Q: What does TASK give for Se_Te (next to 4 Cd) in beryllium cadmium telluride (BeCd4Te5) (I-4, no. 82) (1 of 20 replaced)?
A: The calculated largest spacing between adjacent energy levels near the Fermi level is 2.292 eV and the calculated highest occupied to lowest unoccupied eigenvalue gap is 2.292 eV.

Task: estimate the HSE06 hybrid DFT result for H_O (site 4 of 4) in strontium gallium oxide (SrGa4O7) (C2/c, no. 15) (1 of 14 replaced).
Answer: calculated largest spacing between adjacent energy levels near the Fermi level 4.600 eV and calculated highest occupied to lowest unoccupied eigenvalue gap 0.000 eV

Task: estimate the r2SCAN meta-GGA result for Cl_O (3-fold site) in yttrium scandium aluminum oxide (Y2ScAlO6) (C2/m, no. 12) (1 of 36 replaced).
Answer: calculated largest spacing between adjacent energy levels near the Fermi level 3.959 eV and calculated highest occupied to lowest unoccupied eigenvalue gap 0.726 eV

Task: estimate the HSE12 result for rubidium beryllium chloride (RbBeCl3) (C2/m, no. 12).
Answer: calculated largest spacing between adjacent energy levels near the Fermi level 7.301 eV and calculated highest occupied to lowest unoccupied eigenvalue gap 7.301 eV

Task: estimate the HSE06 hybrid DFT result for ordered PbS0.625Se0.375 (Pm, no. 6).
Answer: calculated largest spacing between adjacent energy levels near the Fermi level 0.838 eV and calculated highest occupied to lowest unoccupied eigenvalue gap 0.838 eV

Q: What does DFT (PBEsol) give for a neutral F interstitial in FrAsH (C2/m) (36-atom cell)?
A: The calculated largest spacing between adjacent energy levels near the Fermi level is 0.321 eV and the calculated highest occupied to lowest unoccupied eigenvalue gap is 0.000 eV.

Q: What does HSE06 hybrid DFT give for S substituting for Cl (next to 3 K, 1 Rb and 2 Tl) in RbK2TlCl4 (P2/m) (1 in 16)?
A: The calculated largest spacing between adjacent energy levels near the Fermi level is 3.144 eV, the calculated highest occupied to lowest unoccupied eigenvalue gap is 1.155 eV, the net spin magnetisation per cell is 1 Bohr magnetons and the maximum local spin moment is 0.596 Bohr magnetons.

Task: estimate the r2SCAN+rVV10 result for GeO2 (germania) (Ama2, no. 40).
Answer: calculated largest spacing between adjacent energy levels near the Fermi level 4.454 eV and calculated highest occupied to lowest unoccupied eigenvalue gap 4.454 eV
Experiment gives GeO2 (rutile, P42/mnm) a band gap of 4.68 eV.

Task: estimate the HSE06 hybrid DFT result for double perovskite LiLa2MoO6.
Answer: calculated largest spacing between adjacent energy levels near the Fermi level 2.172 eV, calculated highest occupied to lowest unoccupied eigenvalue gap 1.544 eV and maximum local spin moment 0.561 Bohr magnetons

Q: What does r2SCAN+rVV10 give for ordered In0.125Ga0.25Al0.625N (Pmm2, no. 25)?
A: The calculated largest spacing between adjacent energy levels near the Fermi level is 2.552 eV and the calculated highest occupied to lowest unoccupied eigenvalue gap is 2.552 eV.

Q: What does DFT-LDA give for Zn_Cd (q = 0) (next to 4 Se) in ordered Cd0.5Zn0.5S0.5Se0.5 (P3m1, no. 156) (supercell of 48 atoms)?
A: The calculated largest spacing between adjacent energy levels near the Fermi level is 0.490 eV and the calculated highest occupied to lowest unoccupied eigenvalue gap is 0.490 eV.
Measurements on Cd0.5Zn0.5S0.5Se0.5 (wurtzite, P63mc) find a band gap of 2.45 eV (film, 300 K, optical transmission).

Task: estimate the GAM result for Cs2PdI2Br4 (I4/mmm).
Answer: calculated largest spacing between adjacent energy levels near the Fermi level 0.774 eV and calculated highest occupied to lowest unoccupied eigenvalue gap 0.774 eV